Computed values

QSGW predicts that Mo3Zn2O8 in P6_3mc, no. 186 (on the r2SCAN+U structure) has a computed band gap of 3.48 eV. Experiment gives it a band gap of 1.9 eV.
G0W0@PBE gives CdBiO2Cl in P2_1/m, no. 11 (on the r2SCAN+rVV10 structure) a computed band gap of 4.36 eV.
r²SCANh gives GaCr2C in P6_3/mmc, no. 194 an isotropic shear modulus of 98.9 GPa, an isotropic Young's modulus of 235 GPa, an isotropic Poisson's ratio of 0.189, an elastic constant C11 of 267 GPa, an elastic constant C12 of 77.9 GPa and an elastic constant C13 of 47.0 GPa.
vdW-DF-cx predicts that TbB4 in P4/mbm, no. 127 has an elastic constant C33 of 441 GPa, an elastic constant C44 of 116 GPa and an elastic constant C66 of 132 GPa.
LDA+U gives B1 SmTe (4f electrons in the valence) an isotropic shear modulus of 26.9 GPa, an isotropic Young's modulus of 66.0 GPa, an isotropic Poisson's ratio of 0.227, an elastic constant C11 of 110 GPa, an elastic constant C12 of 5.3 GPa and an elastic constant C13 of 5.3 GPa.
r²SCAN+rVV10 gives Mo2N in I41/amd an elastic constant C33 of 434 GPa, an elastic constant C44 of 48.0 GPa and an elastic constant C66 of 165 GPa.
PET-MAD (a learned potential that was trained on r²SCAN), at its own relaxed structure and not DFT's gives delta-HfN a volume of 11.6 Å³/atom. In experiments on it, the volume is 11.53 Å³/atom (diffraction).
HSEsol predicts that Lu5Sn3 in P63/mcm has a lattice constant a of 8.673 Å and a lattice constant c of 6.325 Å.
BEEF-vdW predicts that Sn3HgCs2S8 in P2_12_12_1, no. 19 has a formation energy of -0.64 eV/atom.
HSEsol predicts that Li2GeO3 in Cmc2_1, no. 36 (remark: the highest of several in any direction) has a LO phonon at Γ of 927 cm⁻¹.
r²SCAN predicts that BiTeI in P3m1, no. 156 (on the r2SCAN+D4 structure) (remark: of the electrons alone, at long wavelengths) has a refractive index of 3.19 and a birefringence of 0.809.
HSEsol predicts that Ba2V2Te2O11 in P21/m has a computed band gap of 4.59 eV.
HSE06+D3 predicts that K3SbS4 in Cmc2_1, no. 36 (remark: without LO-TO splitting) has a highest zone-center phonon of 394 cm-1. Experimentally, it has a highest zone-centre phonon of 390 cm⁻¹ (powder, Raman).
BLYP gives 6H-perovskite ZnBa3Sb2O9 a volume of 15.5 Å³/atom. Experiment gives it a volume of 14.29 Å³/atom (diffraction).
optB88-vdW gives Re3B in Cmcm, no. 63 (remark: from a calculation that gave no moduli) an elastic constant C11 of 574 GPa, an elastic constant C12 of 260 GPa, an elastic constant C13 of 259 GPa, an elastic constant C33 of 526 GPa, an elastic constant C44 of -64.0 GPa and an elastic constant C66 of 223 GPa.
BEEF-vdW predicts that CsCl-type RhY has a formation energy of -0.88 eV/atom. In experiments on it, the formation enthalpy is -152 kJ/mol (298 K, high temperature calorimetry).